First-principles data

Formula	Space group	Functional	ΔHf [eV/atom]	measured
Hf-Ta-Ni compound HfTa3Ni2	No. 191	r2SCAN	0.18	-
yttrium scandium telluride YSc2Te3	No. 194	r²SCAN+rVV10	-1.37	-
calcium bismuth oxide Ca4Bi2O9	No. 155	r2SCAN	-2.22	-
Mn-Ni-Be compound Mn7Ni8Be	No. 221	r2SCAN	-0.27	-
Lu3InO	Pm-3m	r2SCAN	-1.45	-
Ba4PdN2Br	R-3m	r²SCAN+rVV10	-0.93	-
tantalum cobalt silicide Ta8CoSi3	No. 126	r2SCAN	-0.56	-
indium sulfide InS	No. 225	r²SCAN+rVV10	-0.56	InS (Pnnm): formation enthalpy = -33 kcal/mol (298 K)
Ti4Pb4SrBa7O24	No. 166	r2SCAN	-2.64	-
Zr-In compound ZrIn2	No. 141	r2SCAN	-0.40	formation enthalpy = -114.6 kJ/mol (298 K, drop solution calorimetry in liquid aluminium)
Ti5Sc2B8C3	No. 156	r2SCAN	-0.96	-
KZr2N3	P-3m1	r2SCAN	-1.55	-
Ir4Zn2GaAl	P4/mmm	PBEsol	-0.46	-
thallium strontium yttrium oxide Tl3Sr2YO8	No. 26	r2SCAN	-2.02	-
ZrHf3MgCa3O12	No. 76	r2SCAN	-3.56	-
Sc5W2AlB8C2	P-6m2	r²SCAN+rVV10	-0.74	-
InCd3NS3	No. 31	r²SCAN+rVV10	-0.53	-
actinium cobalt silicide AcCoSi	No. 198	r2SCAN	-0.51	-
CoRe2Ta3Si2B	No. 189	r2SCAN	-0.54	-
NdPtAl3	I4mm	r2SCAN	-0.92	-
calcium beryllium nitride Ca2BeN2	No. 139	r2SCAN	-1.15	-
Ti2Ge	I4/mcm	r2SCAN	-0.61	-
Cd3GeO5	No. 4	r2SCAN	-1.48	-
Nb-W compound NbW9	No. 65	r2SCAN	-0.03	-
hafnium tantalum aluminum carbide Hf4Ta2AlC5	No. 194	r2SCAN	-0.92	-
yttrium copper oxide YCuO3	No. 57	r²SCAN+U	-2.31	-
hexagonal Laves phase Be2W	-	r2SCAN	-0.32	-
calcium hafnium oxide CaHfO3	No. 161	r2SCAN	-3.64	CaHfO3 (Pnma): formation enthalpy = -433 kcal/mol (298 K)
Y2O4	No. 152	B3LYP	-3.26	-
Ta-V-Cr compound TaVCr	No. 91	PBEsol	-0.18	-
thorium titanium copper oxide Th2Ti2Cu2O	No. 139	r2SCAN	-0.89	-
yttrium uranium carbide YU2C3	No. 139	r2SCAN	-0.33	-